Comparing methods with experiment: formation energy

### Sr2NiMoO6 (I4/m)
| source | value | notes |
|---|---|---|
| measured | -2418 kJ/mol, or -2.506 eV/atom | formation enthalpy, powder, 298.15 K, drop solution calorimetry |
| PBE | -2.214 eV/atom | calculated |
| PBE0 | -2.419 eV/atom | calculated |
| r2SCAN | -2.528 eV/atom | calculated |

### Mg(NO3)2·6H2O (P21/c)
| source | value | notes |
|---|---|---|
| measured | -2613.3 kJ/mol for Mg(NO3)2(H2O)6, or -1.0031 eV/atom | formation enthalpy, 298 K |
| r²SCAN+rVV10 | -1.064 eV/atom | calculated |

### AuCu3-type YSn3 (Pm-3m)
| source | value | notes |
|---|---|---|
| measured | -209.2 kJ/mol, or -0.5421 eV/atom | formation enthalpy, calorimetry |
| PBE | -0.432 eV/atom | calculated |
| r²SCAN+rVV10 | -0.456 eV/atom | calculated |
| r2SCAN | -0.399 eV/atom | calculated |

### AgO (P21/c)
| source | value | notes |
|---|---|---|
| measured | -12 kJ/mol, or -0.063 eV per atom | formation enthalpy, at 298 K |
| measured | -5.8 kcal/mol for Ag2O2, or -0.0629 eV/atom | formation enthalpy, 298 K |
| measured | -3 kcal/mol, or -0.065 eV/atom | formation enthalpy, 298 K |
| measured | -24.28 kJ/mol for Ag2O2, or -0.06291 eV/atom | formation enthalpy |
| HSE06 | 0.1 eV/atom | calculated |
| PBE | -0.068 eV/atom | calculated |
| r2SCAN | -0.156 eV/atom | calculated |

### hexagonal InN
| source | value | notes |
|---|---|---|
| measured | -4.2 kcal/mol, or -0.0911 eV/atom | formation enthalpy, 298 K |
| measured | -19.3 kJ/mol, or -0.1 eV/atom | formation enthalpy, wurtzite |
| PBE | 0.105 eV/atom | calculated |
| LDA | -0.207 eV/atom | calculated |
| HSE06 | 0.069 eV/atom | calculated |

### Cu3(CO3)2(OH)2 (P21/c)
| source | value | notes |
|---|---|---|
| measured | -1632 kJ/mol, or -1.128 eV/atom | formation enthalpy, azurite, 298 K |
| r²SCAN+U | -1.184 eV/atom | calculated |
| r2SCAN | -1.1 eV/atom | calculated |

### cubic TbH2
| source | value | notes |
|---|---|---|
| measured | -50.9 kcal/mol, or -0.736 eV/atom | formation enthalpy, from dissociation pressures |
| PBE | -0.687 eV/atom | calculated |
| r2SCAN | -0.804 eV/atom | calculated |

### AgBi3S5 (C2/m)
| source | value | notes |
|---|---|---|
| measured | -323.4 kJ/mol, or -0.3724 eV/atom | formation enthalpy, 298 K, EMF |
| LDA | -0.347 eV/atom | calculated |
| HSE06 | -0.326 eV/atom | calculated |
| PBEsol | -0.342 eV/atom | calculated |